## K2Cd2OSe2 [C2/m]
r2SCAN+rVV10 results
average volume per atom: 24.6 Å3/atom

## SrPdAg₄ [No. 187]
PBEsol results
bulk modulus B: 88 GPa

## Cd₃ZnTe₃S [No. 25]
DD-r2SCANH+SOC results
theoretical band gap: 1.41 eV

## monoclinic wolframite scandium orthoniobate, under biaxial strain of +3% in the (001) plane, other dimensions fixed
PBEsol results
theoretical band gap: 3.40 eV
experiment: ScNbO4 (P2/c): optical gap 4.8 eV (from a fit with excitons, not a Tauc plot, at room temperature, by diffuse reflectance, on a powder)

## Th₂N₂Se [No. 164], +2% strain along [1-100], no Poisson relaxation
r2SCAN results
energy relative to the unstrained structure: 5.134 meV atom⁻¹
uniaxial stress (tension positive): 3.957 GPa

## Ag₂LiAsTeSe₃ [No. 1]
HSE06 results
hole conductivity effective mass (directional harmonic mean): 0.319 m_0
E_mix (ref. Ag₂LiAsSe₄ and Ag₂LiAsTe₄, both I-4): 2.137 meV atom⁻¹

## Pt₃Si [No. 221]
RPA@PBEsol results
remark: doubtful: it includes the strain energy of another functional's geometry
formation energy from the elements: -0.32 eV per atom
experiment: Pt3Si (phase not stated): formation enthalpy -211 kJ/mol (298 K)

## KVF₂Cl₂ [No. 123]
r2SCAN-L results
formation energy from the elements: -2.44 eV per atom

## wurtzite MgSe [P63mc]
MN12-SX results
theoretical band gap: 3.71 eV
experiment: MgSe (zinc blende, F-43m): band gap 4.05 eV (300 K)

## AgNi2InSb [P3m1]
r2SCAN+rVV10 results
electronic density of states near the Fermi level (within about 0.2 eV): 0.340 states/eV per atom

## Nb₃Ru [No. 225]
r2SCAN results
theoretical band gap: 0.00 eV

## Rb₂VF₄ [No. 139], (001) plane strained biaxially by +0.5%
MACE-MPA-0+D3(BJ) (machine-learned potential) results
average volume per atom: 18.0 Å3/atom

## Mg3AgGa2Al3 [P-62m]
SevenNet-0 (machine-learned potential) results
remark: without LO-TO splitting
top zone-centre optical mode: 263 cm^-1

## MgHf2O5 [Cmcm]
PET-OMat-S+D3(BJ) (machine-learned potential) results
remark: without LO-TO splitting
top zone-centre optical mode: 740 cm^-1

## Ba₄BiAsO₈ [No. 65]
GW (G0W0 from r2SCAN) results
theoretical band gap: 2.98 eV

## Mo2RuNi [P4/mmm]
PBEsol results
elastic stiffness coefficient c13: 215.3 GPa
elastic stiffness coefficient c33: 435.3 GPa
elastic stiffness coefficient c44: 173.0 GPa
Poisson's ratio (Hill): 0.303
longitudinal acoustic velocity (polycrystalline average): 6.518 km s⁻¹
S-wave velocity of the polycrystalline material: 3.468 km s⁻¹

## YAl₂B₂N₅ [No. 44]
PET-OMat-S (machine-learned potential) results
formation energy from the elements: -0.93 eV per atom

## W₃Cu₂ [No. 139]
HSE12s+SOC results
theoretical band gap: 0.00 eV

## Sr₃Ca₃GeO₈ [No. 12], (001) plane strained biaxially by +3%
r2SCAN results
energy relative to the unstrained structure: 18.18 meV atom⁻¹
mean in-plane stress σ∥ (positive = tensile): 5.880 GPa

## Ba3CdN2O [P4/mmm]
HSE06 results
elastic stiffness coefficient c33: 147.5 GPa
elastic stiffness coefficient c44: 24.80 GPa
Poisson's ratio (Hill): 0.284
longitudinal acoustic velocity (polycrystalline average): 4.145 km s⁻¹
S-wave velocity of the polycrystalline material: 2.277 km s⁻¹
Debye temperature from elastic wave velocities: 265.3 K

## NiMoO₃ [No. 148], under biaxial strain of +2% in the (0001) plane, other dimensions fixed
PBEsol results
remark: without LO-TO splitting
top zone-centre optical mode: 586 cm^-1

## Cd₃Hg₃S₂Se₄ [No. 156]
Stillinger-Weber (force field) results
lowest zone-centre optic mode frequency (negative when imaginary): 27.72 cm^-1

## CoPt₂Ni [No. 12]
PBEsol results
electronic density of states near the Fermi level (within about 0.4 eV): 1.214 states/eV per atom
spin polarization near EF: -53.70 %
maximum zone-centre vibrational frequency of the computational cell: 257.7 cm^-1
largest local spin magnetic moment μ_spin: 1.919 μB

## CsHgInBr₆ [No. 149]
PET-OMat-S+D3(BJ) (machine-learned potential) results
formation energy from the elements: -1.18 eV per atom